Computed values

PET-OMAD-S (machine-learned potential) predicts that NbVMo2B4 [Amm2, no. 38] has a volume per atom of 10.1 Å3/atom.

PET-OMat-S (machine-learned potential) predicts that TaFeNi2 [P4/mmm, no. 123] has a formation energy of -0.25 eV atom⁻¹.

v2-sregTM gives FePtNi [P-6m2, no. 187] a density of electronic states g(E) within roughly 0.4 eV on either side of the Fermi level of 0.784 states/eV per atom, a spin polarization near the Fermi level of -52.05 % and a maximum atom-resolved spin moment of 2.890 μ_B.

MACE-MPA-0 (machine-learned potential) predicts that Ti6SnPb [F4_132, no. 210] ((2,2) superlattice) has a shear modulus (VRH average) of 39.66 GPa, a Hill Young's modulus EH of 106.1 GPa, a VRH Poisson's ratio of 0.338, a longitudinal wave speed cL in a polycrystal of 4.816 km s⁻¹, a transverse sound velocity vt of the polycrystalline aggregate of 2.382 km s⁻¹ and a Debye characteristic temperature from elastic data of 302.6 K.

Experiment gives RuSb (Pnma) a volume of 18.15 Å³/atom (diffraction). SevenNet-0 (machine-learned potential) gives RuSb [Pnma, no. 62] a volume per atom of 18.9 Å3/atom.

DFT (r2SCAN) gives full-Heusler CrCo2In a density of electronic states g(E) within roughly 0.4 eV on either side of the Fermi level of 1.070 states/eV per atom, a spin polarization near the Fermi level of 11.80 % and a maximum atom-resolved spin moment of 2.124 μ_B.

DFT (PBEsol) predicts that Mn4Al2InGa [P4/mmm, no. 123] ((2,2) superlattice) has a volume per atom of 13.6 Å3/atom.

SOGGA predicts that ordered IrSn0.5Ge0.5 [P-6m2, no. 187] ((1,1) superlattice) has a density of electronic states g(E) within roughly 0.4 eV on either side of the Fermi level of 0.365 states/eV per atom, a shear modulus (VRH average) of 57.80 GPa, a Hill Young's modulus EH of 157.8 GPa, a largest normal-mode wavenumber at the simulation cell's Brillouin-zone center of 194.9 cm^-1, a VRH Poisson's ratio of 0.365 and a longitudinal wave speed cL in a polycrystal of 4.455 km s⁻¹.

DFT (PBEsol) gives Sc2ZrO [P6_3/mmc, no. 194] a volume per atom of 16.8 Å3/atom.

PET-OMat-S (machine-learned potential) gives Mn2FeIr2CoAlGa [P-4m2, no. 115] ((2,2) superlattice) a bulk modulus K of 189 GPa.

hybrid DFT (HSE06) predicts that LN-type ZnTiO3 has a volume per atom of 10.3 Å3/atom.

DFT (r2SCAN) predicts that PdAu2Se [Cmcm, no. 63] has a D_calc of 12.98 g/cm3, an average nearest-neighbor distance of 2.576 angstrom, a cell parameter a of 9.058 angstrom, a lattice parameter b of 5.370 angstrom, a cell length c of 6.093 angstrom and an avg. distance from Au to its 13 NNs of 3.123 angstrom.

DFT (r2SCAN) predicts that In2Ga2P2AsSb [C2, no. 5] ((3,3) superlattice) has a hole effective mass (harmonic mean over directions) of 0.127 m0.

DFT (r2SCAN) gives Mg2PtCu3 [R-3m, no. 166] a density of electronic states g(E) within roughly 0.4 eV on either side of the Fermi level of 0.281 states/eV per atom.

SevenNet-l3i5 (machine-learned potential) predicts that MoCoRhAl3 [P4/mmm, no. 123] ((1,1) superlattice) (remark: doubtful: it relaxed to a cell whose proportions differ from the given one's by over 8%) has a shear modulus (VRH average) of 52.83 GPa, a Hill Young's modulus EH of 144.9 GPa, a stiffness matrix element C11 of 277.7 GPa, a stiffness matrix element C12 of 104.8 GPa, a stiffness matrix element C13 of 171.1 GPa and a stiffness matrix element C33 of 238.8 GPa.

rVV10 predicts that a two-dimensional (2D) nanosheet of TaSe2 (parallel bilayer, Se-on-Ta stacking) has an E_vac − EF of 4.83 eV.

PET-OMAD-S (machine-learned potential) predicts that CaLaTeSe [P4/mmm, no. 123] ((3,3) superlattice) has a volume per atom of 29.3 Å3/atom.

DFT (r2SCAN) predicts that BaSrAu3Al4As [Pmm2, no. 25] ((1,1) superlattice) has a volume per atom of 22.0 Å3/atom.

DFT (r2SCAN) gives TiCoB3 [Cmcm, no. 63] a formation energy of -0.76 eV atom⁻¹.

As measured, CdS (P63mc) has a bulk modulus of 62.7 GPa (wurtzite). DFT (PBEsol) predicts that greenockite (CdS) has a bulk modulus K of 62 GPa.

DFT (PBEsol) gives CsCl-type VFe a formation energy of -0.17 eV atom⁻¹.

HSEsol gives K2Rh2SeS3 [Cm, no. 8] a calculated energy gap of 2.06 eV.

optB86b-vdW predicts that TaTiSi4 [P2/c, no. 13] ((2,2) superlattice) has a density of electronic states g(E) within roughly 0.4 eV on either side of the Fermi level of 0.292 states/eV per atom.

DFT (r2SCAN) predicts that Zn2GaMg [C2/m] has a density of electronic states g(E) within roughly 0.4 eV on either side of the Fermi level of 0.300 states/eV per atom.

DFT-LDA predicts that TiCd [P4/nmm, no. 129] (remark: doubtful: it includes the strain energy of another functional's geometry) has a formation energy of -0.08 eV atom⁻¹.

DFT-LDA predicts that MnNiAl2 [P4/mmm] has a density of electronic states g(E) within roughly 0.4 eV on either side of the Fermi level of 0.556 states/eV per atom, a spin polarization near the Fermi level of -32.49 % and a maximum atom-resolved spin moment of 1.886 μ_B.

MACE-MPA-0 (machine-learned potential) predicts that Ta2Cr3Co [R-3m, no. 166] has a volume per atom of 13.6 Å3/atom.

hybrid DFT (HSE06) predicts that Ba2Co3Rh3Pb4 [P6/mmm, no. 191] ((2,2) superlattice) (remark: doubtful) has a formation energy of -0.19 eV atom⁻¹.

DFT (PBEsol) predicts that Mg2Cd2CoCu3 [P4/mmm, no. 123] ((2,2) superlattice) has a volume per atom of 14.9 Å3/atom.

DFT (PBEsol) predicts that TiSnS4 [P-4m2, no. 115] ((2,2) superlattice) has a formation energy of -0.86 eV atom⁻¹.

DFT (r2SCAN) predicts that PtAuIn3 [P2/m, no. 10] ((1,1) superlattice) has an avg. distance from Pt to its 11 NNs of 2.982 angstrom and an avg. distance from Au to its 11 NNs of 3.032 angstrom.

DFT (r2SCAN) gives La4Au3Ga [Pmm2] a volume per atom of 27.9 Å3/atom.